At the r²SCAN level, triclinic calcium magnesium molybdenum nitride (CaMgMo2N6) [P1] (under biaxial strain of -2% in the (010) plane) shows a longest distance from Ca to its first shell of neighbours of 2.671 Å and a strain normal to the (010) plane of 1.768 %.

Measurements on Ba3V2O8 (R-3m) find an optical gap of 4.0 eV (rhombohedral, fundamental absorption boundary, optical absorption). According to HSE, rhombohedral barium vanadium oxide (Ba3V2O8) [R-3m] has a computed smallest direct gap of 5.511 eV and a median energy of the optical transitions of 9.378 eV.

According to PET-OMAD-S (machine-learned potential), cubic intermetallic Rh7Ag [Fm-3m] (remark: without LO-TO splitting) has a highest zone-center phonon frequency of 258 cm-1.

According to OFR2, cubic intermetallic PuIn3 [Pm-3m] has a formation energy of -0.40 eV/atom.

At the BEEF-vdW level, orthorhombic NbGeO4 [Cmmm] shows a density of states within about 0.2 eV of the Fermi level of 0.260 states/eV per atom.

At the GGA-PBEsol level, monoclinic yttrium chromium silicide (Y2Cr2Si3) [C2/m] shows a computed band gap of 0.00 eV.

At the HSE06+D3(BJ) level, triclinic C8H8OS2 [P-1] (remark: doubtful: the cell isn't fully relaxed) shows a computed smallest direct gap of 2.843 eV and a hole mass (harmonic mean over directions) of 4.679 m_e.

As measured, C2H5NO2 (P32) at ambient pressure has a volume of 7.80 Å³/atom (173 K, diffraction). At the r²SCAN+D3(BJ) level, trigonal C2H5NO2 [P31] (pressure: 4 GPa) shows a volume of 6.8 Å³/atom.